## GeSiO₄ [Fdd2], -1.5% uniaxial deformation along [001]
GGA-PBEsol results
theoretical smallest direct gap: 4.416 eV

## Ca₂SbH [P4/nmm]
r²SCAN results
volume: 22.9 Å³/atom

## Pb₂Cd₃S₄Se [R3m]
PET-MAD-S 1.6 (machine-learned potential) results
remark: without LO-TO splitting
top optical phonon: 290 cm-1

## C₈H₁₂P₄ [P1̄], under 1.5 GPa
PET-OMAD-S+D3(BJ) (machine-learned potential) results
volume: 9.9 Å³/atom

## cerium fluorosulfide (CeSF) [P4/nmm], biaxial ε∥ = -0.75%, (001) plane
HSE results
net moment: 0.33 μB/atom

## Co₂Cu₃ [R3̄m]
HSE results
theoretical band gap: 0.00 eV

## NiCo4Ge2 [R-3m]
GGA-PBEsol results
lattice constant a: 3.872 Å
lattice constant c: 18.99 Å
density: 8.885 g/cm³
mean distance to the nearest neighbour: 2.340 Å
shortest distance from Co to its first shell of neighbours: 2.317 Å
longest distance from Co to its first shell of neighbours: 2.743 Å

## rubidium lead bromide (RbPbBr₃) [R3̄c]
evGW0@r²SCAN results
theoretical band gap: 3.73 eV

## C6H5BrN2 [P-1]
HSE06+D3 results
theoretical smallest direct gap: 3.046 eV

## AuCuBr6 [P3]
PET-OMAD-S (machine-learned potential) results
volume: 26.1 Å³/atom

## Ge4SeTe3 [Pmc21], +3% biaxial strain in the (001) plane
r²SCAN+rVV10 results
energy relative to the unstrained cell: 13.70 meV/atom
mean in-plane stress, positive in tension: 2.610 GPa

## 2H-BaNiO3 [P63/mmc]
HSE results
remark: doubtful
mean electron mass: 1.35 m_e

## CuZn [Pmmn]
HSE results
remark: doubtful: it relaxed to a cell whose proportions differ from the given one's by over 8%
volume: 13.1 Å³/atom
observed: CuZn (Pm-3m): volume 12.77 Å³/atom (diffraction)

## Zn₂Zr₃O₈ [C2/m]
GGA-PBEsol results
energy of formation: -2.74 eV/atom

## LiIn₂Se₃I [Cm]
GGA-PBEsol results
volume: 29.4 Å³/atom

## Ti4GaC2O [P-6m2]
r²SCAN results
elastic constant C33: 360.1 GPa
elastic constant C44: 120.8 GPa
Poisson's ratio (Hill average): 0.205
longitudinal speed of sound in a polycrystal: 8.305 km/s
transverse speed of sound in a polycrystal: 5.061 km/s
elastic Debye temperature: 732.1 K